Calculated properties

| compound | symmetry | case | experiment | method | remark | average volume per atom [Å3/atom] |
|---|---|---|---|---|---|---|
| monoclinic TiRhCu | C2/c, #15 | +4.5% biaxial strain in the (010) plane | - | GGA-PBEsol | - | 14.4 |
| cubic RhAsSe | P2₁3, #198 | - | - | GAM | - | 18.7 |
| tetragonal GePtO₄ | I4₁md, #109 | - | - | r2SCAN-L | - | 10.3 |
| trigonal CaMg₅P₄ | P3̄m1, #164 | +0.8% biaxial strain in the (0001) plane | - | r²SCAN | - | 20.7 |
| tetragonal LiAgB₂Te₄ | I4̄, #82 | - | - | MACE-MPA-0 (machine-learned potential) | doubtful: it relaxed to a cell whose proportions differ from the given one's by over 8% | 24.1 |
| tetragonal RuIn₃ | P4₂/mnm, #136 | +2.4% uniaxial strain along [110] | - | HISS | - | 22.2 |
| trigonal GeSi₅C₅Sn | P3m1, #156 | at 10 GPa | - | BLYP | - | 12.5 |
| monoclinic LiO | C2/m, #12 | -2.4% uniaxial strain along [010] | unstrained LiO (P63/mmc): volume = 8.47 Å³/atom (diffraction) | r²SCAN | - | 8.6 |
| tetragonal ZrTi₅Sn₂ | I4/mmm, #139 | - | - | OFR2 | - | 18.3 |
| orthorhombic InI | Cmcm, #63 | - | volume = 37.20 Å³/atom (diffraction) | HSE | - | 38.6 |
| rhombohedral CsK₂InCl₆ | R3, #146 | +2% biaxial strain in the (0001) plane | - | PET-MAD-S 1.6+D3(BJ) (machine-learned potential) | - | 33.6 |
| monoclinic B₄As₃P | Cm, #8 | - | - | r²SCAN | - | 13.2 |
| tetragonal AgZn₂InS₄ | I4̄2m, #121 | - | - | AM05 | - | 21.6 |
| tetragonal TiNb₂Pt | P4₂/mmc, #131 | - | - | GGA-PBEsol | - | 16.5 |
| LiNbO3-type MgTiO₃ | R3c, #161 | +1% uniaxial strain along [11-20] | unstrained MgTiO3 (R-3): volume = 10.25 Å³/atom (diffraction) | PET-OMat-S (machine-learned potential) | - | 10.6 |
| hexagonal CaO | P6₃/mmc, #194 | -0.75% biaxial strain in the (0001) plane | unstrained CaO (Fm-3m): volume = 13.92 Å³/atom (298 K, diffraction) | PET-MAD-S 1.6 (machine-learned potential) | - | 13.6 |